InCu7O4 in C2/m was studied in DFT-PBE, where its volume per atom equals 14.9 Å³ per atom. Within DFT-PBEsol, CdHgZnSe3 in Imm2 is found to have a longest Cd bond length in the first coordination shell of 2.624 Å. A nanosheet of SnGe<sub>3</sub>S<sub>2</sub>Se<sub>2</sub> was studied in hybrid DFT (HSE06) (remark: doubtful), where its EA equals 3.22 eV. In<sub>2</sub>GaAlO<sub>4</sub> in P312, #149 was studied in DFT-PBE, where its volume per atom equals 12.7 Å³ per atom. Cd2SnSiO6 in R3 was studied in MACE-MPA-0+D3(BJ) (machine-learned potential), where its G<sub>Hill</sub> equals 47.76 GPa, its modulus of elasticity (Hill average) equals 129.3 GPa, its elastic modulus C<sub>11</sub> equals 285.9 GPa, its elastic modulus C<sub>12</sub> equals 139.1 GPa, its elastic modulus C<sub>13</sub> equals 80.13 GPa and its elastic modulus C<sub>33</sub> equals 196.6 GPa. magnesium plumbide in Fm-3m, #225 (uniaxially strained by +1.5% along [001]) was studied in DFT-PBE, where its density of states within about 0.2 eV of the Fermi energy equals 0.107 states/eV per atom, its E<sub>strain</sub> equals 0.885 meV per atom and its stress along the uniaxial loading direction (positive for tension) equals 0.664 GPa. In experiments on LiBiO3 (Pccn), the optical gap is 1.8 eV (diffuse reflectance). lithium bismuthate in R-3, #148 was studied in DFT-PBEsol, where its computed minimum direct band gap equals 1.319 eV. Within rSCAN, SnTeO4 in Cmmm (remark: doubtful: it includes the strain energy of another functional's geometry) is found to have a formation enthalpy of -1.36 eV/atom. Ru2NiCu in Cm was studied in PET-OMat-S (machine-learned potential), where its compression modulus equals 223 GPa. Mo<sub>2</sub>IrCu in Pmm2, #25 was studied in revPBE, where its Fermi-level density of states equals 0.700 states/eV per atom and its ⟨v<sub>F</sub>⟩ equals 3.957 10⁵ m/s. Within DFT-PBEsol, Cu4In3AlO8 in C2/m (+1.5% biaxial strain in the (001) plane) is found to have an E<sub>strain</sub> of 4.209 meV per atom and a ⟨σ<sub>∥</sub>⟩ (tension positive) of 3.696 GPa. Within DFT-PBE, Ba<sub>2</sub>ScNbO<sub>6</sub> in Amm2, #38 is found to have a volume per atom of 14.6 Å³ per atom. GaAlNP in P3m1, #156 was studied in r2SCAN+D3(BJ) (remark: doubtful: it includes the strain energy of another functional's geometry), where its formation enthalpy equals -0.50 eV/atom. RhPt<sub>2</sub>Pd<sub>2</sub>Au<sub>3</sub> in P2/m, #10 was studied in TPSS (remark: doubtful), where its net magnetic moment μ equals 0.22 μB/atom. TiRu<sub>2</sub>In in P4/mmm, #123 was studied in DFT-PBEsol, where its density of states within about 0.2 eV of the Fermi energy equals 0.727 states/eV per atom and its ⟨v<sub>F</sub>⟩ equals 3.065 10⁵ m/s. Tl2PbZnBr6 in P4/mmm (at 1.5 GPa) was studied in SevenNet-0 (machine-learned potential), where its volume per atom equals 34.2 Å³ per atom. ZnAl in R-3m, #166 was studied in DFT (LDA), where its density of states within about 0.2 eV of the Fermi energy equals 0.343 states/eV per atom and its ⟨v<sub>F</sub>⟩ equals 13.87 10⁵ m/s. Zn4S3Se in P3m1 (+1% biaxial strain in the (0001) plane) was studied in DFT-PBEsol, where its cell parameter a equals 3.873 Å, its cell parameter along the c axis equals 12.49 Å, its density equals 4.468 g/cm³, its average nearest-neighbour interatomic distance equals 2.340 Å, its minimum first-shell distance around Zn equals 2.321 Å and its longest Zn bond length in the first coordination shell equals 2.442 Å. Within DFT-PBEsol, In8NAs4Sb3 in P3m1 is found to have a volume per atom of 28.8 Å³ per atom. In the lab, Hf3N4 (I-43d) shows a band gap of 2.05 eV (soft X-ray absorption and emission spectroscopy). spinel hafnium(IV) nitride was studied in HSE06@PBE, where its computed minimum direct band gap equals 2.223 eV. Experimentally, NbCl5 (C2/m) has a density of 2.75 g/cm³ (given as specific gravity). Within r2SCAN+D3(BJ), niobium pentachloride in I4/m, #87 is found to have a density of 2.852 g/cm³, an average nearest-neighbour interatomic distance of 2.341 Å, a cell parameter a of 7.963 Å, a cell parameter along the c axis of 4.961 Å and an average distance from the Cl site to its first coordination shell of 2.369 Å. ZrTi<sub>3</sub>O<sub>8</sub> in P1, #1 was studied in DFT-PBE, where its formation enthalpy equals -3.11 eV/atom. Within DFT-PBEsol, WMoSi<sub>4</sub> in C2/m, #12 (uniaxially strained by -1% along [100]) is found to have an E<sub>strain</sub> of 2.167 meV per atom and a stress along the uniaxial loading direction (positive for tension) of -5.120 GPa. Within DFT-PBEsol, vanadium nitride in P6<sub>3</sub>/mmc, #194 is found to have a density of states within about 0.2 eV of the Fermi energy of 0.461 states/eV per atom and a ⟨v<sub>F</sub>⟩ of 2.790 10⁵ m/s.